First-principles data

trigonal ordered Ta0.375Nb0.625P in P3m1, No. 156 / PBE (remark: doubtful: it includes the strain energy of another functional's geometry) / enthalpy of formation -1.00 eV atom⁻¹
CuBiSe2 in Pmmn, +2.4% biaxial strain in the (010) plane, other dimensions held / PBE+D3(BJ) / average nearest-neighbour interatomic distance 2.715 Å / d_min(Bi–first shell) 3.003 Å / maximum distance from Bi to its first-shell neighbors 3.120 Å
monoclinic MgCdZn4O6 in P2/m, No. 10, under biaxial strain of -0.8% in the (001) plane / r2SCAN / effective mass of electrons 0.22 m_0
tetragonal lead difluoride (PbF2) in P41212, No. 92 / r2SCAN / effective mass of electrons 0.71 m_0
monoclinic ordered Al0.5Ga0.5As in Cm, No. 8 / GFN1-xTB (tight binding) / energy per atom referenced to the Cm atomic arrangement 3.324 meV per atom
orthorhombic TiNbC2 in Imma, No. 74 / PET-OMat-S (machine-learned potential) / enthalpy of formation -0.73 eV atom⁻¹
hexagonal rhenium diboride in P63/mmc, No. 194, under uniaxial strain of -1% in the [1-100] direction / PBEsol / length of lattice vector a 2.875 Å / lattice parameter c 7.471 Å / D_calc 12.82 g/cm^3 / average nearest-neighbour interatomic distance 1.949 Å / d_min(Re–first shell) 2.226 Å / maximum distance from Re to its first-shell neighbors 2.249 Å; vs experiment: unstrained ReB2 (P63/mmc): density 12.669 g/cm³ (X-ray); unstrained ReB2 (hexagonal ReB2 type, P63/mmc): a = 2.901, c = 7.482 Å (powder X-ray diffraction)
tetragonal CuFeOTe in P4/nmm, No. 129, +2.4% biaxial (001) strain at constant perpendicular cell length / rev-vdW-DF2 / average nearest-neighbour interatomic distance 2.310 Å / d_min(Cu–first shell) 2.627 Å / maximum distance from Cu to its first-shell neighbors 2.809 Å